DFT results

Calculations on monoclinic Ti3VO8 (titanium vanadium oxide) (Cm, monoclinic) with MACE-MPA-0+D3(BJ) (machine-learned potential) yield a V/N of 12.0 Å^3/atom.
With DFT (PBEsol), we obtain for orthorhombic Al2TaNbO8 (aluminum tantalum niobium oxide) (Pnc2, orthorhombic) ((100) plane strained biaxially by -0.75%) a V/N of 9.9 Å^3/atom.
With MACE-MPA-0 (machine-learned potential), we obtain for trigonal GaB2PAs2 (P3m1, trigonal) a V/N of 15.9 Å^3/atom.
Calculations on tetragonal TiZr2O6 (titanium zirconium oxide) (I4/mmm, tetragonal) with DFT (PBEsol) yield a V/N of 10.3 Å^3/atom.
Calculations on NaFeO2 (C2/m) (+1% biaxial strain in the (001) plane) with DFT (PBEsol) yield a V/N of 10.5 Å^3/atom. When unstrained NaFeO2 (Pna21) is measured, the volume is 13.60 Å³/atom (diffraction).
With MACE-MPA-0 (machine-learned potential), we obtain for orthorhombic Cu4Mn4PAs3 (Amm2, orthorhombic) (remark: not the ground state) a V/N of 14.0 Å^3/atom.
Calculations on monoclinic Ge11Si (Cm, monoclinic) ((010) plane strained biaxially by -1%) with GFN1-xTB (tight binding) yield a V/N of 23.9 Å^3/atom.
With SevenNet-l3i5 (machine-learned potential), we obtain for orthorhombic Pb2SnTiO6 (lead tin titanium oxide) (Amm2, orthorhombic) a V/N of 15.0 Å^3/atom.
With DFT-LDA, we obtain for Pb2CuCdO4 (P4/mmm) a V/N of 15.7 Å^3/atom.
Calculations on AuAlTi2O6 (Pmm2) (at 10 GPa) with DFT (PBEsol) yield a V/N of 10.7 Å^3/atom.
With DFT (PBEsol), we obtain for LiF (Fm-3m) a V/N of 8.0 Å^3/atom. As measured, it has a volume of 8.17 Å³/atom (diffraction).
Calculations on monoclinic ordered Sn0.25Ge0.75Se (Pm, monoclinic) ((001) plane strained biaxially by -0.75%) with rev-vdW-DF2 yield a V/N of 24.1 Å^3/atom.
Calculations on hexagonal BaTaS3 (barium tantalum sulfide) (P63/mmc, hexagonal) with PET-OMat-S (machine-learned potential) yield a V/N of 24.3 Å^3/atom. In the lab, it shows a volume of 23.31 Å³/atom (diffraction).
With r2SCAN meta-GGA, we obtain for ZnAl2O4 spinel (Fd-3m) a V/N of 9.4 Å^3/atom. When it is measured, the volume is 9.44 Å³/atom (diffraction).
With DFT (PBE), we obtain for rutile WO2 a V/N of 11.1 Å^3/atom. Experimentally, WO2 (P21/c) has a volume of 11.09 Å³/atom (diffraction).
Calculations on orthorhombic GeO (Cmc21, orthorhombic) with DFT-LDA yield a V/N of 13.7 Å^3/atom.
With SevenNet-0 (machine-learned potential), we obtain for tetragonal CsPbI3 (cesium lead iodide) (I4/mcm, tetragonal) a V/N of 51.2 Å^3/atom. Experimentally, CsPbI3 (Pnma) has a volume of 44.39 Å³/atom (293 K, diffraction).
With SevenNet-0 (machine-learned potential), we obtain for zinc-blende GaSb (F-43m, cubic) a V/N of 30.0 Å^3/atom.
With DFT (PBEsol), we obtain for HfTi2NiSi4 (Pm) (-1% uniaxial strain along [001]) a V/N of 14.4 Å^3/atom.
Calculations on InGaSe2Te (P3m1) with r2SCAN+D3(BJ) yield a V/N of 25.4 Å^3/atom.
With PET-OMat-S (machine-learned potential), we obtain for hexagonal InNbC2 (indium niobium carbide) (P63mc, hexagonal) ((11-20) plane strained biaxially by +1.2%) a V/N of 15.9 Å^3/atom.
Calculations on GaAlSb2 (P3m1) with DFT (PBEsol) yield a V/N of 28.8 Å^3/atom.
Calculations on MoAl5 (P6322) with DFT (PBEsol) yield a V/N of 15.1 Å^3/atom. In experiments on MoAl5 (P6322), the volume is 15.43 Å³/atom (diffraction).
Calculations on cubic NiO (nickel oxide) (Fm-3m, cubic) ((001) plane strained biaxially by -2.4%) with rigid-ion Morse (force field) yield a V/N of 8.9 Å^3/atom. Experimentally, unstrained NiO (Fm-3m) has a volume of 9.11 Å³/atom (diffraction).
With SevenNet-l3i5 (machine-learned potential), we obtain for GaIn3O6 (R3) a V/N of 12.4 Å^3/atom.
Calculations on monoclinic CoNi2Cu intermetallic (P2/m, monoclinic) (-1.6% [010] uniaxial strain) with DFT (PBEsol) yield a V/N of 10.5 Å^3/atom.
With PET-OMat-S (machine-learned potential), we obtain for L12 PdAu3 (Pm-3m) (-3% uniaxial strain along [001]) a V/N of 17.2 Å^3/atom.
Calculations on cubic ScN with SCAN yield a V/N of 11.3 Å^3/atom. In the lab, it shows a volume of 11.46 Å³/atom (diffraction).
With PET-OMAD-S+D3(BJ) (machine-learned potential), we obtain for orthorhombic NaTaO3 (Pnma, orthorhombic) (6 GPa) a V/N of 11.0 Å^3/atom. When NaTaO3 (Pnma) at ambient pressure is measured, the volume is 12.54 Å³/atom (diffraction).
Calculations on WMoS2Se2 (P3m1) (-1.2% biaxial strain in the (0001) plane) with SevenNet-l3i5+D3(BJ) (machine-learned potential) yield a V/N of 18.4 Å^3/atom.
Calculations on NaFeAs (P4/nmm) (-3% biaxial strain in the (001) plane) with PET-OMat-S (machine-learned potential) yield a V/N of 17.7 Å^3/atom.
Calculations on hexagonal MgZnSi (magnesium zinc silicide) (P-6m2, hexagonal) with DFT (PBE) yield a V/N of 17.8 Å^3/atom.